Computed values

| Crystal | Symmetry | Case | Functional | Remark | Result | expt. |
|---|---|---|---|---|---|---|
| ScNi₂Pt₂Au | Imm2 | - | rev-vdW-DF2 | - | calculated bandgap energy 0.0 eV | - |
| RuCo2CuAl4 | R-3m | - | rSCAN | - | D(E) averaged from about 0.2 eV below to about 0.2 eV above E_F 0.696 states/eV per atom | - |
| Fe₂Pt₃Pd₇ | C2/m | applied [010]–[100] shear of +1.8% | LDA | - | magnetic moment 0.7 Bohr magnetons per atom | - |
| SrNiSi₂ | Cmcm | fixed SrNiGe₂ cell | r²SCAN | - | D(E) averaged from about 0.2 eV below to about 0.2 eV above E_F 0.481 states/eV per atom | - |
| Sr3HfTiO7 | I4mm | +0.75% biaxial strain in the (110) plane | r²SCAN | - | relative change in the (110) interplanar spacing -0.506 % | - |
| manganese selenate (MnSeO₄) | Cmcm | - | LDA | doubtful: the gap is so narrow that the bands may be crossed or inverted | calculated bandgap energy 0.1 eV | - |
| Ta₂MnRu₃ | P4/mmm | - | PBEsol | - | atomic volume 15 Å3/atom | - |
| Zn₅S₂Se₂Te | R3m | - | PBEsol | - | ΔE_f -0.4 eV atom⁻¹ | - |
| VRh₆In | P4/mmm | - | PBEsol | - | D(E) averaged from about 0.2 eV below to about 0.2 eV above E_F 1.005 states/eV per atom; shear modulus (VRH average) 115.5 GPa; isotropic Young's modulus in the Voigt–Reuss–Hill (VRH) scheme 299.9 GPa; C11 359.2 GPa; C12 201.3 GPa; C13 191.4 GPa | - |
| MnFe₂CoNi | Fmm2 | -1% [010] uniaxial strain | PBEsol | - | maximum distance from Fe to its first-shell neighbors 2.431 Å; mean strain normal to the load axis 0.388 % | - |
| Cd₄STe₃ | R3m | - | PET-MAD-S 1.6 (machine-learned potential) | - | ΔE_f -0.6 eV atom⁻¹ | - |
| C₇H₁₀NO₅P | P1̄ | pressure: 2 GPa | r²SCAN+D3(BJ)-ATM | - | average electron effective mass 2.30 m0 | - |
| C₇H₇BrN₂S | P1̄ | pressure: 2 GPa | HSEsol | - | calculated direct band gap 4.299 eV; hole effective mass (harmonic mean over directions) 2.074 m0 | - |
| Ag₂CuPTe₄ | I4̄ | - | r²SCAN | - | lattice constant a 6.301 Å; c 11.58 Å; density 5.929 g/cm³; mean NN distance 2.595 Å | - |
| LaCrC₂ | Amm2 | pressure: 8 GPa | HSE06 | - | D(E) averaged from about 0.2 eV below to about 0.2 eV above E_F 0.170 states/eV per atom; spin polarization near E_F -7.73 %; largest single-site spin moment (m_max) 2.399 Bohr magnetons | - |
| TiCo7 | Fm-3m | - | PET-OMat-S (machine-learned potential) | - | atomic volume 11 Å3/atom | - |
| MnPbTeO₆ | P312 | - | LDA | not the ground state | magnetic moment 0.3 Bohr magnetons per atom | - |
| Ba₂TiGeO₆ | P4/mmm | - | HSE12s | - | calculated direct band gap 4.342 eV; median of the energy distribution of optical transitions 10.26 eV | - |
| ullmannite-type IrBiSe | - | - | HSE06 | - | calculated direct band gap 1.656 eV | - |
| 4H-zinc sulfide | P6₃mc | - | HSE06 | - | calculated direct band gap 3.412 eV; median of the energy distribution of optical transitions 7.733 eV | band gap = 3.85 eV (4H) |
| potassium hexafluoroantimonate (KSbF₆) | Fm3̄m | - | SevenNet-0 (machine-learned potential) | - | bulk modulus B_0 7 GPa | - |
| SrY₂S₄ | P2/m | - | r²SCAN | - | θ_D^el 340.1 K | - |
| SrB2MnO6 | R-3 | spins parallel | r²SCAN | - | magnetic moment 0.3 Bohr magnetons per atom | - |
| scheelite-type scandium vanadate | - | -1.6% [110] uniaxial strain | PET-OMat-S (machine-learned potential) | - | atomic volume 11 Å3/atom | unstrained ScVO4 (I41/amd): volume = 11.72 Å³/atom (diffraction) |
| WCo4Al5 | P4/mmm | - | HSE06 | doubtful: the cells may be in different spin or electronic states, so their differences needn't come from the stated change | D(E) averaged from about 0.2 eV below to about 0.2 eV above E_F 0.169 states/eV per atom | - |
| Na2PtC6N6 | P-31m | +1.5% biaxial strain in the (0001) plane, other dimensions held | PBEsol | - | strain energy E_s 0.533 meV atom⁻¹; ⟨σ_∥⟩ (tension positive) 0.529 GPa | - |
| TaMoSi₂C₄ | P3m1 | - | MACE-MPA-0 (machine-learned potential) | - | bulk modulus B_0 169 GPa | - |
| Pb₇Bi₂ | P3̄1m | under biaxial strain of -0.8% in the (0001) plane | HSE06 | - | calculated bandgap energy 0.0 eV | - |
| C18H10O4 | P-1 | - | r²SCAN+D3(BJ) | - | calculated bandgap energy 1.5 eV | - |
| V₆MnCo | Cmmm | (010) plane strained biaxially by +1.5%, remaining dimensions unchanged | HISS | - | calculated bandgap energy 0.0 eV | - |
| TaPd₂Au | I4/mmm | fixed TaPd₂Cu cell | HSE06 | - | calculated bandgap energy 0.0 eV | - |
| BaBi₂PdO₅ | P4/mbm | - | mTASK | - | threshold energy for strong absorption (10 per micrometer) 2.235 eV; power reflection coefficient at 589 nm 26.98 %; n(589 nm) 3.140; k (589 nm) 0.245; n(193 nm) 2.090; k (193 nm) 1.593 | - |